Computed values

AgSbS2 (silver antimony sulfide) (R3m) / DFT-PBE / ρ_calc: 5.063 g/cm^3 / mean NN distance: 2.582 Å / a: 3.949 Å / unit-cell edge length c: 21.40 Å / mean distance between the antimony site and the 6 closest atoms: 2.799 Å; vs observed: AgSbS2 (miargyrite, C2/c): density 5.26 g/cm³
B3 aluminum phosphide / DFT-PBEsol / ρ_calc: 2.355 g/cm^3 / mean NN distance: 2.367 Å / a: 5.467 Å / mean distance between the phosphorus site and the 4 closest atoms: 2.367 Å; vs observed: density 2.4 g/cm³ (cubic, 300 K), a = 5.463 Å (298 K)
PbSrTi2O6 (Fm-3m), -2% uniaxial strain along [001] / DFT (r2SCAN) / ρ_calc: 6.733 g/cm^3 / mean NN distance: 2.111 Å / minimum first-shell distance around Sr: 2.757 Å / distance from strontium to the furthest atom in its first coordination sphere: 2.792 Å / average transverse strain: 0.544 %
AgLiO (P63/mmc) / DFT-PBE / ρ_calc: 6.187 g/cm^3 / mean NN distance: 2.142 Å / a: 3.236 Å / unit-cell edge length c: 7.743 Å / mean distance between the silver site and the 12 closest atoms: 2.690 Å
ordered Sn0.5Ge0.5N (P21/c) / DFT-PBE / ρ_calc: 5.341 g/cm^3 / mean NN distance: 1.940 Å / a: 7.960 Å / lattice constant b: 6.419 Å / unit-cell edge length c: 5.538 Å / ∠(a, c) of the conventional cell: 105.4 deg
PbC3O8 (Cmmm) / DFT-PBE / ρ_calc: 4.950 g/cm^3 / mean NN distance: 1.570 Å / a: 4.871 Å / lattice constant b: 6.229 Å / unit-cell edge length c: 8.209 Å / mean distance between the carbon site and the 6 closest atoms: 1.843 Å
rock-salt tin telluride / DFT (r2SCAN) / ρ_calc: 6.311 g/cm^3 / mean NN distance: 3.188 Å / a: 6.376 Å / mean distance between the tellurium site and the 6 closest atoms: 3.188 Å; vs observed: density 6.445 g/cm³ (single crystal, 300 K), a = 6.304 Å (NaCl structure)
Ga2NP (P-6m2) / rev-vdW-DF2 / ρ_calc: 3.812 g/cm^3 / mean NN distance: 2.096 Å / a: 3.630 Å / mean distance between the gallium site and the 3 closest atoms: 2.096 Å
TaReS2Se2 (P-6m2) / rev-vdW-DF2 / ρ_calc: 8.435 g/cm^3 / mean NN distance: 2.501 Å / a: 3.328 Å / unit-cell edge length c: 12.09 Å / mean distance between the rhenium site and the 6 closest atoms: 2.525 Å
HfNbSiGeO8 (I-4m2) / DFT (LDA) / ρ_calc: 6.414 g/cm^3 / mean NN distance: 1.750 Å / a: 6.553 Å / unit-cell edge length c: 6.030 Å / mean distance between the niobium site and the 8 closest atoms: 2.149 Å
CaZrMoO6 (P312) / DFT-PBEsol / ρ_calc: 4.492 g/cm^3 / mean NN distance: 1.989 Å / a: 5.305 Å / unit-cell edge length c: 4.904 Å / mean distance between the zirconium site and the 6 closest atoms: 2.081 Å
Na2Ga2Se3Te (P3m1) / r²SCAN+D3(BJ) / ρ_calc: 4.059 g/cm^3 / mean NN distance: 2.656 Å / a: 3.882 Å / unit-cell edge length c: 34.47 Å / mean distance between the sodium site and the 4 closest atoms: 2.926 Å
SnGe (P63mc) / DFT (r2SCAN) / ρ_calc: 5.526 g/cm^3 / mean NN distance: 2.650 Å / a: 4.320 Å / unit-cell edge length c: 7.116 Å / shortest distance between tin and a neighbouring atom: 2.650 Å
ordered MoS0.25Se1.75 (P3m1) / PBE+D3(BJ) / ρ_calc: 6.907 g/cm^3 / mean NN distance: 2.507 Å / a: 3.261 Å / unit-cell edge length c: 25.29 Å / mean distance between the molybdenum site and the 6 closest atoms: 2.512 Å
BiScO3 (bismuth scandate) (Pm-3m) / DFT-PBE / ρ_calc: 7.401 g/cm^3 / mean NN distance: 2.207 Å / a: 4.076 Å / shortest distance between bismuth and a neighbouring atom: 2.882 Å
Hg3P2 (mercury(II) phosphide) (Ia-3) / DFT (r2SCAN) / ρ_calc: 8.931 g/cm^3 / mean NN distance: 2.527 Å / a: 12.54 Å / mean distance between the mercury site and the 4 closest atoms: 2.762 Å
HfTa3O8 (Immm) / DFT-PBE / ρ_calc: 9.625 g/cm^3 / mean NN distance: 2.037 Å / a: 6.026 Å / lattice constant b: 6.915 Å / unit-cell edge length c: 7.033 Å / mean distance between the tantalum site and the 6 closest atoms: 2.058 Å
NbGe (Fm-3m) / DFT-PBEsol / ρ_calc: 7.832 g/cm^3 / mean NN distance: 2.599 Å / a: 5.197 Å / mean distance between the niobium site and the 6 closest atoms: 2.599 Å
ZrGe3O8 (Cm) / DFT-PBEsol / ρ_calc: 5.263 g/cm^3 / mean NN distance: 1.897 Å / a: 10.34 Å / lattice constant b: 3.785 Å / unit-cell edge length c: 7.546 Å / ∠(a, c) of the conventional cell: 110.9 deg
Sc2Y3B3N8 (Pm) / DFT-PBEsol / ρ_calc: 3.933 g/cm^3 / mean NN distance: 1.789 Å / a: 6.023 Å / lattice constant b: 3.727 Å / unit-cell edge length c: 9.427 Å / ∠(a, c) of the conventional cell: 91.01 deg
LaLu3S4 (Pm-3m) / DFT-PBE / ρ_calc: 7.762 g/cm^3 / mean NN distance: 2.767 Å / a: 5.534 Å / mean distance between the lanthanum site and the 6 closest atoms: 2.767 Å
RbNbSe3 (Amm2) / DFT-PBEsol / ρ_calc: 5.097 g/cm^3 / mean NN distance: 2.626 Å / a: 4.837 Å / lattice constant b: 7.269 Å / unit-cell edge length c: 7.697 Å / average Se-site bond length (first coordination sphere): 2.461 Å
cubic perovskite silver tantalate / DFT-PBEsol / ρ_calc: 9.023 g/cm^3 / mean NN distance: 2.143 Å / a: 3.958 Å / mean distance between the tantalum site and the 6 closest atoms: 1.979 Å; vs observed: AgTaO3 (perovskite type): density 9.244 g/cm³ (X-ray cell volume)
Li2VGaO4 (P2/m) / DFT-PBE / ρ_calc: 4.486 g/cm^3 / mean NN distance: 2.047 Å / a: 5.196 Å / lattice constant b: 2.905 Å / unit-cell edge length c: 5.200 Å / ∠(a, c) of the conventional cell: 110.6 deg
ZrS2 (P42/nmc) / PBE+D3(BJ) / ρ_calc: 4.272 g/cm^3 / mean NN distance: 2.539 Å / a: 4.374 Å / unit-cell edge length c: 6.311 Å / shortest distance between zirconium and a neighbouring atom: 2.539 Å; vs observed: ZrS2 (phase not stated): density 3.87 g/cm³ (hexagonal)
SnMgS2 (P-6m2) / rev-vdW-DF2 / ρ_calc: 2.881 g/cm^3 / mean NN distance: 2.498 Å / a: 4.006 Å / unit-cell edge length c: 17.18 Å / mean distance between the magnesium site and the 3 closest atoms: 2.318 Å
NaTiO3 (P4mm) / DFT (r2SCAN) / ρ_calc: 3.029 g/cm^3 / mean NN distance: 1.960 Å / a: 3.599 Å / unit-cell edge length c: 5.030 Å / mean distance between the sodium site and the 8 closest atoms: 2.601 Å
CaRhO2S (P4/mmm) / DFT-PBE / ρ_calc: 4.522 g/cm^3 / mean NN distance: 2.225 Å / a: 3.922 Å / unit-cell edge length c: 4.942 Å / mean distance between the rhodium site and the 4 closest atoms: 1.961 Å
orthorhombic Li2NiO2 / DFT (r2SCAN) / ρ_calc: 3.774 g/cm^3 / mean NN distance: 1.900 Å / a: 2.763 Å / lattice constant b: 3.765 Å / unit-cell edge length c: 8.846 Å / mean distance between the nickel site and the 4 closest atoms: 1.870 Å; vs observed: a = 2.779, b = 3.743, c = 9.026 Å (diffraction, on the paper's own axes)
Pb3C2Ge (I-4m2) / DFT-PBE / ρ_calc: 8.372 g/cm^3 / mean NN distance: 2.435 Å / a: 3.938 Å / unit-cell edge length c: 18.37 Å / average Pb-site bond length (first coordination sphere): 2.370 Å
TmAu (Pm-3m) / DFT-PBE / ρ_calc: 12.91 g/cm^3 / mean NN distance: 3.126 Å / a: 3.610 Å / mean distance between the gold site and the 8 closest atoms: 3.126 Å; vs observed: a = 3.52 Å (diffraction)
RbGaOSe (Pmm2) / DFT-PBEsol / ρ_calc: 4.453 g/cm^3 / mean NN distance: 2.246 Å / a: 3.335 Å / lattice constant b: 3.996 Å / unit-cell edge length c: 7.001 Å / mean distance between the rubidium site and the 2 closest atoms: 2.686 Å